DFT results

wurtzite InAs (P63mc), (10-10) surface, 14.9 Å film by PBE0+D3(BJ) => computed band gap Eg 1.69 eV [expt.: InAs (wurtzite, P63mc): band gap 0.44 eV (nanostructure, 300 K, polarized photocurrent spectroscopy)]
Al3NPAs (11-20) surface (P3m1), 5.5 Å thick by DFT-PBEsol => computed band gap Eg 0.59 eV
GaAl2N3 (11-20) surface (P-3m1), 7.3 Å thick by PBEsol+D3 => computed band gap Eg 0.26 eV [expt.: GaAl2N3 (alloy, P63mc): band gap 4.87 eV (film, optical transmittance and reflectance)]
CsLiBr2 (100) surface (P4/nmm), 10.5 Å thick by HSE06@PBE => computed band gap Eg 5.36 eV
beta-silicon carbide (110) surface, H-terminated 6.2 Å slab by HSE06@PBE => computed band gap Eg 3.43 eV [expt.: bulk SiC (cubic 3C zincblende, F-43m): band gap 2.4 eV]
Ge2SSe (Pmc21), sheet, 3 layers by HSE06@PBE => computed band gap Eg 1.64 eV [expt.: bulk Ge2SSe (alloy, Pnma): band gap 1.38 eV (polarised absorption and photoreflectance)]
NaBiSe2 (Fd-3m) by revPBE+D3(BJ) => computed band gap Eg 1.41 eV
In3Ga3Se2Te4 (Cm) by HSE06@PBE => computed band gap Eg 1.15 eV
lithium aluminide, (110)-oriented film, around 11 Å in thickness by DFT-PBE => computed band gap Eg 0.00 eV
Fe4Co (I4/m) by BLYP => computed band gap Eg 0.00 eV
Ta3NbS8 (P-3m1), 2D slab, 2-layer by r²SCAN+SOC => computed band gap Eg 0.00 eV
PdCo5NiAgIn4 (Pmm2) by DFT-PBE => computed band gap Eg 0.00 eV
TaNbAs2 (010) surface (Imm2), 5.2 Å thick by DFT (LDA) => computed band gap Eg 0.00 eV
InAl2BSb4 (11-20) surface (R3m), 8.4 Å thick by DFT-PBE => computed band gap Eg 0.59 eV
KLaTiO4 (P4/nmm), (100) surface, 5.7 Å film by DFT-PBEsol => computed band gap Eg 2.36 eV [expt.: bulk KLaTiO4 (P4/nmm): band gap 4.09 eV (powder)]
matlockite-type SrFBr (100) surface (P4/nmm), 6.3 Å thick by HSE06@PBE => computed band gap Eg 4.92 eV
Al6As2PSb3 (Cm) by DFT-PBE => computed band gap Eg 0.44 eV
baddeleyite (zirconia), (010) face, 10.4 Å thick by HSE06@PBE => computed band gap Eg 3.41 eV [expt.: bulk ZrO2 (P21/c): band gap 5.5 eV]
half-Heusler LiCdAs (110) surface (F-43m), 6.7 Å thick by hybrid DFT (HSE06) => computed band gap Eg 1.19 eV
AgCu2Sn (001) surface (Cmcm), 4.4 Å thick by DFT-PBEsol => computed band gap Eg 0.00 eV
hexagonal cadmium telluride (10-10) surface, 11.9 Å thick by PBE0@PBE => computed band gap Eg 2.59 eV [expt.: CdTe (P63mc): band gap 1.47 eV (film, UV-Vis absorption)]
Y3Sb2As (Immm) by DFT-PBE => computed band gap Eg 0.00 eV
MnFeCo2 (P4/mmm) by DFT-PBE => computed band gap Eg 0.00 eV
zinc-blende SnC (F-43m), (110) surface, 3.6 Å film, hydrogen-capped by DFT-PBEsol => computed band gap Eg 2.93 eV
orthorhombic lanthanum indate (100) surface, 5.9 Å thick by DFT-PBEsol => computed band gap Eg 2.28 eV
GeSiC (P3m1) by DFT-PBEsol => computed band gap Eg 0.00 eV
La2CdSnO6 (P21/c) by PBE0@PBE => computed band gap Eg 3.46 eV
titanium monoselenide (100) surface (Pnma), 16.0 Å thick by RPBE => computed band gap Eg 0.00 eV
bcc potassium by AM05 => computed band gap Eg 0.00 eV [expt.: band gap 0 eV (bcc, a metal, no gap)]
hafnium titanate (110) surface (I41md), 4.7 Å thick by DFT-PBE => computed band gap Eg 3.86 eV [expt.: HfTiO4 (orthorhombic, Pbcn): optical gap 3.42 eV (nanostructure, nanocrystalline sputtered film, allowed indirect transition, optical transmission)]
polar orthorhombic hafnium oxide (010) surface (Pca21), 15.2 Å thick by rSCAN => computed band gap Eg 3.99 eV [expt.: bulk HfO2 (monoclinic, P21/c): band gap 5.7 eV]
chromium tribromide, 2D slab by hybrid DFT (HSE06) => computed band gap Eg 3.08 eV